Simulation summary

We ran r2SCAN on Hf₄N₅Zr [Immm, orthorhombic] ((001) biaxial strain, ε = +1.5%) (remark: doubtful) and found that its energy relative to the unstrained cell is 8.014 meV/atom.
We ran PBE on Ge₂HfTi [Cmmm, orthorhombic] (uniaxial strain ε = +3% along [010]) and found that its density of states within about 0.2 eV of the Fermi level is 0.505 states/eV per atom, its energy relative to the unstrained cell is 3.943 meV/atom and its uniaxial stress, positive in tension is 2.625 GPa.
We ran PET-MAD-S 1.6 (machine-learned potential) on AlInN₂ [P3m1, trigonal] ((101̄0) biaxial strain, ε∥ = +2%, ε⊥ = 0) and found that its energy relative to the unstrained cell is 12.72 meV/atom and its mean in-plane stress, positive in tension is 7.585 GPa.
When rutile (O₂Ti) (uniaxial strain ε = +1% along [001]) is calculated with PBE, the lattice constant a is 4.631 Å, the lattice constant c is 2.997 Å, the density is 4.127 g/cm³, the mean distance to the nearest neighbour is 1.968 Å, the shortest distance from Ti to its first shell of neighbours is 1.968 Å and the longest distance from Ti to its first shell of neighbours is 1.998 Å. As measured, unstrained O2Ti (rutile, P42/mnm) has a = 4.586, c = 2.954 Å and a density of 4.23 g/cm³ (natural mineral).
We ran PBE on C15 Au₂Na and found that its lowest optical phonon at the zone centre (negative if imaginary) is 55.23 cm⁻¹.
When CdTe₂Zn [I4̄2d, tetragonal] is calculated with PBE, the volume is 32.7 Å³ per atom.
When GeN₂OSi [P2₁, monoclinic] is calculated with r2SCAN, the formation energy is -1.28 eV per atom.
When FeMnTe₂ [P3̄m1, trigonal] ((0001) biaxial strain, ε = -1%) is calculated with PBEsol, the calculated band gap is 0.00 eV.
We ran vdW-DF-cx on Lu2GaAlO6 [Cm] (remark: doubtful) and found that its hole mass (harmonic mean over directions) is 1.758 m_e.
We ran PBE+D3(BJ) on a sheet of Ga₂SSe (under an in-plane biaxial strain of +3%) (remark: doubtful) and found that its ionization potential is 5.74 eV.
When orthorhombic tridymite (O₂Si) [C222₁, orthorhombic] ((001) biaxial strain, ε∥ = +2%, ε⊥ = 0) is calculated with PBEsol, the mean electron effective mass is 0.55 electron masses. In experiments on O2Si (amorphous), the electron mass is 0.5 m_e (film, tunnelling effective mass, thermally grown thin oxide, Fowler-Nordheim tunnelling).
When perovskite BaS₃Zr [Pnma, orthorhombic] is calculated with PBE0@PBE, the calculated smallest direct gap is 2.666 eV. In the lab, it shows a band gap of 1.81 eV (distorted perovskite, ceramic, 300 K, photoluminescence).
When BrLaS₄Sc₂ [P4/mmm, tetragonal] (strained +1.5% in shear between [001] and [100]) is calculated with HSE06, the calculated smallest direct gap is 1.522 eV.
We ran PBEsol on Cu₉Ni [P6̄m2, hexagonal] and found that its net magnetic moment is 0.01 μB per atom.
We ran PBEsol on Ge₂PbSeTe₂ [P1, triclinic] and found that its calculated smallest direct gap is 0.578 eV.
When HfZrSi2O8 [I-4m2] (-1.2% uniaxial strain along [100]) is calculated with PBE, the hole mass (harmonic mean over directions) is 2.286 m_e, the energy relative to the unstrained cell is 1.920 meV/atom and the uniaxial stress, positive in tension is -4.340 GPa.
When Co₂TaTi [P4/mmm, tetragonal] is calculated with r2SCAN+rVV10 (remark: doubtful: it includes the strain energy of another functional's geometry), the formation energy is -0.18 eV per atom.
When CuSe [F-43m] is calculated with PBEsol, the density of states within about 0.2 eV of the Fermi level is 0.778 states/eV per atom, the mean Fermi velocity is 5.462 10⁵ m/s, the shear modulus (Hill average) is 9.62 GPa, the Young's modulus (Hill average) is 27.75 GPa, the elastic constant C11 is 86.76 GPa and the elastic constant C12 is 77.56 GPa.
When Hg₂STe [Fmmm, orthorhombic] is calculated with PBEsol, the density of states within about 0.2 eV of the Fermi level is 0.499 states/eV per atom.
When O₉Pb₃Ru₂Sn [P4/mmm, tetragonal] ((110) biaxial strain, ε = +0.5%) is calculated with PBEsol, the largest spin moment on one atom is 1.222 μB, the energy relative to the unstrained cell is 0.512 meV/atom and the mean in-plane stress, positive in tension is 1.409 GPa.
We ran LDA on Li₃PS₂Se₂ [Fmm2, orthorhombic] (remark: doubtful: it relaxed to a cell whose proportions differ from the given one's by over 8%) and found that its formation energy is -0.89 eV per atom.
When Cd₅SeTe₄ [R3m, rhombohedral] is calculated with revPBE, the calculated smallest direct gap is 0.540 eV. Experimentally, Cd5SeTe4 (alloy, F-43m) has a band gap of 1.43 eV (photoluminescence).
We ran PBEsol on Nb₃O₈V [Cmmm, orthorhombic] (uniaxial strain ε = +1.2% along [001]) and found that its volume is 11.3 Å³ per atom.
When Mg2Cd2HgSe5 [P3m1] (+3% biaxial strain in the (11-20) plane) is calculated with MACE-MPA-0 (machine-learned potential), the volume is 30.1 Å³ per atom.